First-principles data

TaNbC (space group P3m1) by LDA+SOC => DOS near EF (about ±0.2 eV) 0.332 states/eV per atom, mean Fermi speed 2.995 10⁵ m/s
CuKP (space group P6₃/mmc) by DFT-LDA => DOS near EF (about ±0.2 eV) 0.640 states/eV per atom
rock-salt lanthanum monosulphide (space group Fm-3m), external pressure of 2 GPa by r²SCAN => DOS near EF (about ±0.2 eV) 0.535 states/eV per atom, mean Fermi speed 7.450 10⁵ m/s, free-carrier plasma energy averaged over all directions 5.942 eV, mean ρ0 × λ over crystal directions 11.10 10⁻¹⁶ Ω m²
Pb₂NH (space group R-3m) by GGA-PBEsol => DOS near EF (about ±0.2 eV) 0.237 states/eV per atom, mean Fermi speed 8.119 10⁵ m/s, VRH shear modulus G 28.07 GPa, E_Hill 72.53 GPa, elastic stiffness constant C11 108.5 GPa, elastic stiffness constant C12 35.07 GPa
Hf₂CN (space group P4/mmm) by GGA-PBE => DOS near EF (about ±0.2 eV) 0.221 states/eV per atom, mean Fermi speed 8.981 10⁵ m/s
2H-metallic silver, relaxed from hcp by GGA-PBEsol => DOS near EF (about ±0.2 eV) 0.290 states/eV per atom, free-carrier plasma energy averaged over all directions 9.042 eV, ħω_p,ab 9.021 eV, c-axis Drude plasma frequency 9.084 eV, mean ρ0 × λ over crystal directions 8.228 10⁻¹⁶ Ω m², ab-plane ρ × λ 8.023 10⁻¹⁶ Ω m² [experimental value: Ag (Fm-3m): plasma energy 9.2 eV (Drude plasma energy), plasma energy 8.9 eV (Drude fit to optical data), plasma energy 9 eV]
InTe (space group Fm-3m), at 6 GPa by WC+SOC => DOS near EF (about ±0.2 eV) 0.413 states/eV per atom, mean Fermi speed 11.05 10⁵ m/s
hcp elemental potassium by r²SCAN => DOS near EF (about ±0.2 eV) 0.688 states/eV per atom, mean Fermi speed 8.572 10⁵ m/s